Calculated properties

Task: estimate the PBE result for B2 RhAl (space group Pm-3m).
Answer: lattice constant a 3.001 Å, density 7.978 g/cm³, mean distance to the nearest neighbour 2.599 Å and shortest distance between two atoms 2.599 Å
Experiment gives it a = 2.981 Å (B2) and a density of 8.1 g/cm³ (X-ray).

Q: What does rev-vdW-DF2 give for a Cl-on-S substitution (site 1 of 2) in monoclinic PS3Zn (space group C2/m, #12) (on 1 of 18 sublattice sites) (remark: doubtful: the moment doesn't fit the electron count, so bands are partly filled on this k-mesh)?
A: The net spin moment of the cell is 0.778 μB and the largest spin moment on one atom is 0.163 μB.

Task: estimate the PET-OMat-S (machine-learned potential) result for monoclinic Ge2SeSnTe2 (space group Cm, #8).
Answer: volume 28.5 Å³/atom

Task: estimate the r2SCAN+SOC result for a P-on-Te substitution in tetragonal GeTeTh (space group I4/mmm, #139) (on 1 of 10 sublattice sites).
Answer: density of states within about 0.4 eV of the Fermi level 0.248 states/eV per atom

Task: estimate the LDA result for a thin (100)-oriented layer of Co3O6Pd2Pt (film thickness ~13 Å, plane indexed on the ordered lattice).
Answer: work function 5.72 eV

Task: estimate the PBEsol result for monoclinic AlAs3In2(010) (space group Cc, #9) (d_slab = 19.2 Å).
Answer: electron affinity 4.26 eV

Q: What does HSE06@PBE give for the (10-10) surface of wurtzite ZnO (space group P63mc) (11.2 Å film)?
A: The electron affinity is 4.78 eV.
As measured, it has an electron affinity of 4.6 eV ((10-10) face).

Task: estimate the PBE result for neutral antisite Co on the Fe sublattice (site 2 of 4) in monoclinic Co6Fe7Ni (space group P2/m, #10) (28-site supercell).
Answer: density of states within about 0.4 eV of the Fermi level 0.815 states/eV per atom, spin polarisation near the Fermi level -61.48 %, net spin moment of the cell 60.44 μB and largest spin moment on one atom 2.824 μB

Q: What does PBE give for the (110) surface of NiCuO4 (space group Imma) (4.0 Å film)?
A: The net moment is 0.18 μB/atom.

Q: What does PBE+D3(BJ) give for a neutral missing Cl atom (next to 1 Mg and 2 Zn) in monoclinic Cl4MgZn (space group P2/m, #10) (24-site supercell)?
A: The net spin moment of the cell is 1 μB and the largest spin moment on one atom is 0.280 μB.

Task: estimate the MACE-MPA-0 (machine-learned potential) result for cubic CoNbPb (space group F-43m, #216).
Answer: bulk modulus 172 GPa

Q: What does rev-vdW-DF2 give for a neutral missing Sc atom in trigonal Ge2Sc2Te5 (space group P-3m1, #164) (36-site supercell) (remark: doubtful: the moment doesn't fit the electron count, so bands are partly filled on this k-mesh)?
A: The net spin moment of the cell is 0.778 μB and the largest spin moment on one atom is 0.087 μB.